Calculated properties

crystal  symmetry  system  functional  remark  result  experiment
MgSc3Se  Cmcm  -  PBEsol  doubtful: the average over energy may be far from the value at the Fermi level itself, and can even change the other way  DOS within ~0.2 eV of EF 0.905 states/eV per atom  -
Os2As2TeSe  P-1  -  MS-B86bl  doubtful: it includes the strain energy of another functional's geometry  E_form -0.2 eV/atom  -
Al4GeSb2Se  I-42m  -  LDA  -  E_form -0.2 eV/atom  -
Ba3Sr3SnPb2Ge3  C2  -  HSE06  -  atomic volume 35 Å^3/atom  -
In5N2Sb3  Imm2  at 1 GPa  v2-sregTM  -  DOS within ~0.2 eV of EF 0.259 states/eV per atom  -
TiSi4C5  R3m  -  MACE-MPA-0 (machine-learned potential)  -  atomic volume 11 Å^3/atom  -
BaCa3Ge4O12  Pm  (100) biaxial strain, ε = -2.4%  rigid-ion Morse (force field)  doubtful  E(ε) − E(0) 17.98 meV atom⁻¹; mean in-plane stress σ∥ (positive = tensile) -11.41 GPa  -
schneiderhöhnite (Fe4As5O13)  -  -  r2SCAN  not the ground state  total magnetic moment per atom 0.9 Bohr magnetons per atom  -
Gd3In5O12  Ia-3d  -  PBEsol  -  B0 137 GPa  -
GaSbSe2Te  P3m1  -  r²SCAN+D3(BJ)  -  crystal density 6.119 g/cm³; mean nearest-neighbour (NN) spacing 2.749 Å; length of lattice vector a 3.926 Å; c-axis lattice parameter 9.695 Å; average Ga-site bond length (6 nearest neighbors) 2.680 Å  -
Mg2Y3  P4/mmm  -  LDA  -  reflectivity at 589 nm 56.99 %; refractive index at 589 nm 2.801; absorption index k at 589 nm 3.406; absorption index k at 193 nm 2.014  -
C5H5ClIAs  P21/m  -  LDA  -  calculated energy gap 2.5 eV  -
K3ClBr2  P-3m1  -  PBEsol  -  E_form -1.9 eV/atom  -
stannite Cu2ZnGeSe4  I-42m  -  HSE06  -  E_form -0.5 eV/atom  -
RbUO3  Pm-3m  -  PBEsol  -  E_form -2.9 eV/atom  formation enthalpy = -1521 kJ/mol, or -3.153 eV/atom (298.15 K, solution calorimetry)
ZnMoO3  R3c  -  r2SCAN  -  E_form -1.7 eV/atom  -
C6H14Se5  C2  at a pressure of 3 GPa  GLLB-SC  doubtful  orientationally averaged effective hole mass (harmonic average) 1.391 mₑ  -
Rb3ReO4  Imm2  +2.4% [001] uniaxial strain  r²SCAN0  -  calculated energy gap 4.0 eV  -
bismuthinite (Bi2S3)  Pnma  -  r²SCAN+D3(BJ)  -  orientationally averaged effective hole mass (harmonic average) 1.761 mₑ  -
WMoAs2Br2  P3m1  +2% biaxial strain in the (0001) plane, other dimensions held  GW (G0W0@PBEsol)  -  calculated energy gap 0.8 eV  -
IrRh4  I4/m  -  PBEsol  -  DOS within ~0.2 eV of EF 1.220 states/eV per atom; Voigt–Reuss–Hill shear modulus 187.7 GPa; Hill-averaged Young's modulus 469.7 GPa; stiffness matrix element C11 534.0 GPa; stiffness matrix element C12 192.0 GPa; stiffness matrix element C13 219.5 GPa  -
semseyite (Pb9Sb8S21)  -  -  DD-RSH-CAM  -  calculated min. direct gap 2.324 eV  band gap = 1.5 eV (powder, diffuse reflectance absorption edge)
MoN  F-43m  -  SevenNet-0 (machine-learned potential)  -  E_form -0.2 eV/atom  MoN (phase not stated): formation enthalpy = -70 kJ/mol, or -0.363 eV/atom
TiSe  P63/mmc  on the lattice of TiPo  r2SCAN  -  DOS within ~0.2 eV of EF 1.237 states/eV per atom; average Fermi velocity 1.706 10⁵ m/s  -